First-principles data

| crystal | space group | case | theory | remark | result | experiment |
|---|---|---|---|---|---|---|
| scandium oxyorthosilicate | I41/amd | - | GGA-PBEsol | - | hole effective mass (harmonic mean over directions) 1.714 m_e; G_Hill 91.77 GPa; E_Hill 234.0 GPa; elastic modulus C11 348.1 GPa; elastic modulus C12 120.3 GPa | - |
| Hf1 Se2 Sn1 Te2 | Pm | - | r2SCAN+D3(BJ) | - | ΔHf -0.74 eV atom⁻¹ | - |
| K1 Na2 Rb1 Se2 | P4mm | - | PBEsol+D3(BJ)-ATM | without LO-TO splitting | top zone-centre optical mode 215 cm^-1 | - |
| C3 Mo1 Nb1 Zr2 | R3m | - | DFT-LDA | - | density of states N(E) averaged over approximately EF ± 0.2 eV 0.500 states/eV per atom | - |
| Cd4HgS4Se | R3m | - | PET-MAD-S 1.6 (machine-learned potential) | - | volume per atom 26.2 Å3/atom | - |
| Cd5 S1 Se1 Te3 | R3m | - | LAK | doubtful: it includes the strain energy of another functional's geometry | ΔHf -0.68 eV atom⁻¹ | - |
| Ba4 S1 Se3 | Cmmm | - | r2SCAN meta-GGA | - | lowest optical phonon frequency at Γ (imaginary shown as negative) 56.45 cm^-1; orientationally averaged electronic relative permittivity εr,∞ 4.664; long-wavelength refractive index n∞ averaged over polarisation directions 2.160 | - |
| BaZnGa3 | I-4m2 | - | r2SCAN meta-GGA | - | volume per atom 22.0 Å3/atom | - |
| Au1 In1 Sn1 | F-43m | - | HSEsol | - | theoretical energy band gap 0.00 eV | - |
| C3 Y2 Zr1 | I4/mmm | - | HSE06 hybrid DFT | - | density of states N(E) averaged over approximately EF ± 0.2 eV 0.517 states/eV per atom; G_Hill 86.81 GPa; E_Hill 218.9 GPa; elastic modulus C11 269.3 GPa; elastic modulus C12 105.4 GPa; elastic modulus C13 85.18 GPa | - |
| Ga1 Hf1 Ni1 Pd1 | F-43m | - | HLE17 | - | density of states N(E) averaged over approximately EF ± 0.2 eV 0.678 states/eV per atom; Fermi velocity averaged over the Fermi surface 3.783 10⁵ m/s | - |
| As1 Ge4 Li4 P3 | R3m | - | PET-OMat-S (machine-learned potential) | - | bulk modulus B 36 GPa | - |
| Cd1 S1 Se2 Te1 Zn3 | P1 | +1.6% [001] uniaxial strain, lateral dimensions fixed | GGA-PBEsol | doubtful | static k value 11.2 | - |
| As4 Hf3 Mg1 | Pm-3m | - | HISS | without LO-TO splitting | top zone-centre optical mode 258 cm^-1 | - |
| Ag1 Hf2 In1 | P4/mmm | - | DFT-LDA | - | volume per atom 19.1 Å3/atom | - |
| Al3 Cu1 Pt2 | P-3m1 | - | r2SCAN-L | - | density of states N(E) averaged over approximately EF ± 0.2 eV 0.230 states/eV per atom | - |
| C1 F5 N1 S2 | P-1 | P = 4 GPa | rVV10 | without LO-TO splitting | top zone-centre optical mode 1890 cm^-1 | - |
| La4AsTe3 | Cmmm | - | vdW-DF-C09 | doubtful: it includes the strain energy of another functional's geometry | ΔHf -1.62 eV atom⁻¹ | - |
| Ge4 Si1 | C2/m | - | r2SCAN meta-GGA | - | volume per atom 22.2 Å3/atom | - |
| Sc3In3Al2N8 | P2/m | -3% uniaxial strain along [010], other dimensions held | r2SCAN meta-GGA | - | lowest optical phonon frequency at Γ (imaginary shown as negative) 126.7 cm^-1; orientationally averaged electronic relative permittivity εr,∞ 7.421; long-wavelength refractive index n∞ averaged over polarisation directions 2.724 | - |
| Mo3 Nb1 | Fm-3m | - | WC | - | ΔHf -0.09 eV atom⁻¹ | - |
| CdO | R3m | - | r2SCAN meta-GGA | - | lowest optical phonon frequency at Γ (imaginary shown as negative) 45.07 cm^-1; direction-averaged lattice contribution to the thermal conductivity at 300 K 11.61 W/mK; phonon thermal conductivity perpendicular to the c-axis at 300 K 11.51 W/mK; κL along the c axis at 300 K 11.79 W/mK; average κL at 300 K (isotopically pure) 12.01 W/mK | - |
| Cr1 Ga1 S3 | Cmc21 | - | optPBE-vdW | - | largest atomic spin magnetic moment 2.893 μB | - |
| strontium disilicide | P63/mmc | - | GGA-PBEsol | without LO-TO splitting | top zone-centre optical mode 433 cm^-1 | - |
| Bi1 Ga1 In1 N1 | Pmn21 | - | r2SCAN meta-GGA | - | density of states N(E) averaged over approximately EF ± 0.2 eV 0.192 states/eV per atom | - |
| LaAl | Pm-3m | - | GAM | - | density of states N(E) averaged over approximately EF ± 0.2 eV 0.328 states/eV per atom; Fermi velocity averaged over the Fermi surface 4.812 10⁵ m/s | - |
| Hg3 S1 Te2 | C2 | - | HSE06 hybrid DFT | - | theoretical min. direct gap 1.580 eV | - |
| Cd1 Ge1 O4 Sn1 Zn1 | Pm | - | DD-r2SCANH | - | theoretical min. direct gap 2.130 eV | - |
| As2 N1 Sr4 | I4/mmm | - | GGA-PBEsol | - | G_Hill 24.50 GPa; E_Hill 62.50 GPa; elastic modulus C11 75.60 GPa; elastic modulus C12 30.24 GPa; elastic modulus C13 29.17 GPa; elastic modulus C33 90.08 GPa | - |
| As1 Ba1 Be2 P1 | I4mm | - | GGA-PBEsol | - | bulk modulus B 68 GPa | - |
| β-krypton difluoride | - | P = 2 GPa | rVV10 | - | volume per atom 18.1 Å3/atom | - |
| orthorhombic Sb2Se3 | Pnma | -3% biaxial strain in the (100) plane | DFT-LDA | - | volume per atom 25.7 Å3/atom | unstrained Sb2Se3 (Pnma): volume 26.92 Å³/atom (diffraction) |